α-Si$_{3}$N$_{4}$ (P31c, #159), +0.8% equibiaxial strain in (10$\bar{1}$0) / HSE06@PBE / computed smallest valence-to-conduction band gap at the same k-point: 6.186 eV; vs observed: unstrained Si3N4 (P31c): optical gap = 5.6 eV (powder, diffuse reflectance edge)
normal spinel Mg$_{2}$SnO$_{4}$ / DFT-PBEsol / computed smallest valence-to-conduction band gap at the same k-point: 1.819 eV
Mg$_{3}$ZnSi$_{2}$O$_{8}$ (R$\bar{3}$m, #166) / HSE06@PBE / computed smallest valence-to-conduction band gap at the same k-point: 5.474 eV
8H-SiC (P63mc), started as P63mc (form 1) / HSE06@PBE / computed smallest valence-to-conduction band gap at the same k-point: 3.905 eV; vs observed: SiC (cubic, F-43m): smallest direct gap = 6.0 eV (300 K)
Pb$_{3}$SnTi$_{2}$O$_{9}$ (Cmmm, #65) / DFT-PBE / computed smallest valence-to-conduction band gap at the same k-point: 2.418 eV
wurtzite CdTe (P63mc) / hybrid DFT (HSE06) / computed smallest valence-to-conduction band gap at the same k-point: 1.582 eV; vs observed: CdTe (P63mc): band gap = 1.47 eV (film, UV-Vis absorption)
ScInAl$_{2}$N$_{4}$ (P2/m, #10), +2% equibiaxial strain in (001) / hybrid DFT (HSE06) / computed smallest valence-to-conduction band gap at the same k-point: 2.964 eV
Sn$_{3}$ZnO$_{4}$, 2D slab / HSE06@PBE / computed smallest valence-to-conduction band gap at the same k-point: 3.521 eV
HfSnS$_{4}$ (P$\bar{3}$m1, #164) / PBE+D3(BJ) / computed smallest valence-to-conduction band gap at the same k-point: 1.612 eV
Cd$_{3}$S$_{2}$Se (Cm, #8), ε$_{biax}$ = -2.25% in the (100) plane, all other strains zero / HSE06@PBE / computed smallest valence-to-conduction band gap at the same k-point: 1.863 eV
ScIn2GaO6 (R3) / GW (G0W0@PBEsol) / computed smallest valence-to-conduction band gap at the same k-point: 4.017 eV
monoclinic ZrO$_{2}$ (P2$_{1}$/c, #14), -1.6% equibiaxial strain in (010) / DFT-PBEsol / computed smallest valence-to-conduction band gap at the same k-point: 3.757 eV; vs observed: unstrained ZrO2 (monoclinic, P21/c): smallest direct gap = 5.3 eV (electron energy loss spectroscopy)
PbSiS4 (I-4), at a pressure of 3 GPa / B3PW91 / computed smallest valence-to-conduction band gap at the same k-point: 1.966 eV
ScGaS$_{3}$ (P3m1, #156), 0.5 GPa / HSEsol / computed smallest valence-to-conduction band gap at the same k-point: 2.304 eV
Bi$_{3}$SbTe$_{6}$, 2D slab / HSE06@PBE / computed smallest valence-to-conduction band gap at the same k-point: 1.519 eV
CdZnO$_{2}$ (P$\bar{4}$m2, #115), under uniaxial strain of +0.75% in the [100] direction / revPBE+D3 / computed smallest valence-to-conduction band gap at the same k-point: 0.221 eV
Cu$_{2}$InGaO$_{4}$ (P$\bar{3}$m1, #164) / GW (G0W0@PBEsol) / computed smallest valence-to-conduction band gap at the same k-point: 2.269 eV
Sn$_{2}$S$_{3}$Se (P3m1, #156), -0.5% equibiaxial strain in (0001) / PBEsol+D3(BJ) / computed smallest valence-to-conduction band gap at the same k-point: 0.899 eV
Ga6NP5 (C222), +2.4% biaxial strain in the (001) plane / GLLB-SC / computed smallest valence-to-conduction band gap at the same k-point: 1.213 eV
BAlN$_{2}$ (P$\bar{4}$m2, #115), -1% equibiaxial strain in (001) / PBE+D3(BJ) / computed smallest valence-to-conduction band gap at the same k-point: 3.141 eV
SiO$_{2}$ (C222$_{1}$, #20) / DFT-PBE / computed smallest valence-to-conduction band gap at the same k-point: 5.588 eV; vs observed: SiO2 (P42/mnm): optical gap = 8.75 eV (single crystal, 290 K, optical absorption threshold)
orthorhombic GeTe / rev-vdW-DF2 / computed smallest valence-to-conduction band gap at the same k-point: 0.417 eV
fluorite TiO$_{2}$ / HSEsol / computed smallest valence-to-conduction band gap at the same k-point: 3.206 eV; vs observed: TiO2 (anatase, I41/amd): smallest direct gap = 3.5 eV
K2CuLaCl6 (Fm-3m), at 8 GPa / TASK / computed smallest valence-to-conduction band gap at the same k-point: 3.318 eV